Calculated properties

Within PBEsol, CsSbF₄ (C2, #5) (remark: doubtful) is found to have a hole eff. mass (directional harmonic avg.) of 4.752 mₑ.
Within PBEsol, a sheet of Ge₂Bi₂Se₅ (+0.5% in-plane biaxial strain) is found to have a hole eff. mass (directional harmonic avg.) of 0.755 mₑ, an E_strained − E_unstrained of 0.294 meV atom⁻¹ and an average in-plane stress (tensile positive) of 0.786 N/m.
Rh2O3(II)-type In₂O₃ (shear strain of +2.4% between the [001] and [010] directions) was studied in r2SCAN (remark: doubtful), where its hole eff. mass (directional harmonic avg.) equals 2.388 mₑ.
Within HSE06+D3, C₇H₇NO₂S₄ (P2₁/c, #14) (at 2 GPa) (remark: doubtful) is found to have a hole eff. mass (directional harmonic avg.) of 4.283 mₑ.
Within LDA, YBr₃ (P6₃/m, #176) is found to have a hole eff. mass (directional harmonic avg.) of 1.104 mₑ.
Lu₃Ga₂Al₂N₇ (R3m, #160) was studied in r2SCAN+SOC, where its hole eff. mass (directional harmonic avg.) equals 0.442 mₑ.
Within r2SCAN, SrPdP₂O₆ (R3, #146) (remark: doubtful) is found to have a hole eff. mass (directional harmonic avg.) of 4.504 mₑ.
C₁₀H₆F₆N₂O₂ (P1̄, #2) (at 6 GPa) was studied in r2SCAN+D4 (remark: doubtful: the cell isn't fully relaxed), where its hole eff. mass (directional harmonic avg.) equals 2.332 mₑ.
MgMn5Te6 (P3m1) was studied in PBEsol (remark: doubtful: the gap is so narrow that the bands may be inverted), where its hole eff. mass (directional harmonic avg.) equals 0.336 mₑ.
ordered Hg₀.₃₇₅Mg₀.₆₂₅S₀.₈₇₅Se₀.₁₂₅ (P3m1, #156) was studied in LDA, where its hole eff. mass (directional harmonic avg.) equals 0.401 mₑ.
Within PBEsol, La₄SiO₈ (C2/m, #12) (remark: doubtful: two programs disagree under PBEsol) is found to have a hole eff. mass (directional harmonic avg.) of 3.493 mₑ.
Within r2SCAN, Y₃GaO₆ (Cmc2₁, #36) (under uniaxial strain of +2.4% in the [100] direction, other dimensions fixed) (remark: doubtful) is found to have a hole eff. mass (directional harmonic avg.) of 1.901 mₑ.
Within r2SCAN+D3(BJ), CdI2-type HfSe₂ (+1.5% uniaxial strain parallel to [0001]) is found to have a hole eff. mass (directional harmonic avg.) of 0.273 mₑ, an E_strained − E_unstrained of 0.494 meV atom⁻¹ and an axial stress under uniaxial loading (tensile positive) of 0.486 GPa.
BaSF (C2/m, #12) was studied in PBEsol (remark: doubtful), where its hole eff. mass (directional harmonic avg.) equals 2.354 mₑ.
Within r2SCAN, InSeS (C2/m, #12) is found to have a hole eff. mass (directional harmonic avg.) of 0.480 mₑ.
2H delafossite CuAlO₂ was studied in LDA (remark: doubtful), where its hole eff. mass (directional harmonic avg.) equals 6.358 mₑ. Experimentally, CuAlO2 (delafossite 3R, R-3m) has a hole mass of 0.9 m_e (single crystal, in the basal plane, 300 K, ARPES).
Within r2SCAN+rVV10, SnSe (P2₁/m, #11) (under uniaxial strain of -3% in the [100] direction, other dimensions fixed) (remark: doubtful: the gap is so narrow that the bands may be inverted) is found to have a hole eff. mass (directional harmonic avg.) of 0.102 mₑ. Experiment gives unstrained SnSe (Pnma) a hole mass of 0.35 m_e (photoemission).
CB₄Cl₆O (R3m, #160) (shear strain of +3% between the [112̄0] and [0001] directions) was studied in HSE06+D3 (remark: doubtful), where its hole eff. mass (directional harmonic avg.) equals 4.260 mₑ.
Within MS1, C₂H₆S₆ (P2₁/c, #14) is found to have a hole eff. mass (directional harmonic avg.) of 3.104 mₑ.
Within LDA, Bi₃SbS₃ (P2₁/m, #11) ((100) biaxial strain, ε = -2%) is found to have a hole eff. mass (directional harmonic avg.) of 0.197 mₑ.
N (Cmcm, #63) was studied in r2SCAN+D3(BJ) (remark: doubtful), where its hole eff. mass (directional harmonic avg.) equals 5.722 mₑ.
FeSi2 (Cmce) (-3% biaxial strain in the (100) plane) was studied in HSE06 (remark: doubtful), where its hole eff. mass (directional harmonic avg.) equals 0.723 mₑ. Experiment gives unstrained FeSi2 (Cmce) a hole mass of 0.9 m_e (multi-band fit to Udono's measured conductivity).
Within rVV10, C26H16Se2 (P2/c) (remark: doubtful) is found to have a hole eff. mass (directional harmonic avg.) of 4.284 mₑ.
C₄H₅N₂O₃P (P2₁/c, #14) (at 1 GPa) was studied in LDA (remark: doubtful), where its hole eff. mass (directional harmonic avg.) equals 2.322 mₑ.
Mn₂GeCl₆ (C2/m, #12) (using the Mn₂GeBr₆ cell parameters) was studied in r2SCAN+rVV10 (remark: doubtful), where its hole eff. mass (directional harmonic avg.) equals 2.136 mₑ.
C₇H₃F₂P (P2₁/m, #11) was studied in rVV10 (remark: doubtful), where its hole eff. mass (directional harmonic avg.) equals 3.916 mₑ.
C₉H₃Cl₂NO₂S (C2/c, #15) was studied in rVV10 (remark: doubtful), where its hole eff. mass (directional harmonic avg.) equals 5.604 mₑ.
Within PBEsol, Ca₄NiS₆ (R3̄c, #167) (remark: doubtful: the gap is so narrow that the bands may be inverted) is found to have a hole eff. mass (directional harmonic avg.) of 0.606 mₑ.
Within PBEsol, Cs₃Cl₂Br (P6̄m2, #187) (remark: doubtful) is found to have a hole eff. mass (directional harmonic avg.) of 4.065 mₑ.
GeO₂ (Pbca, #61) (using the TiO₂ cell parameters) was studied in r2SCAN, where its hole eff. mass (directional harmonic avg.) equals 2.977 mₑ and its median optical transition energy equals 9.457 eV.
Within r2SCAN, Ag₂SiSSe₂ (Cmc2₁, #36) is found to have a hole eff. mass (directional harmonic avg.) of 0.915 mₑ.
SrMgTi₂N₄ (P4mm, #99) was studied in r2SCAN-L, where its hole eff. mass (directional harmonic avg.) equals 0.459 mₑ.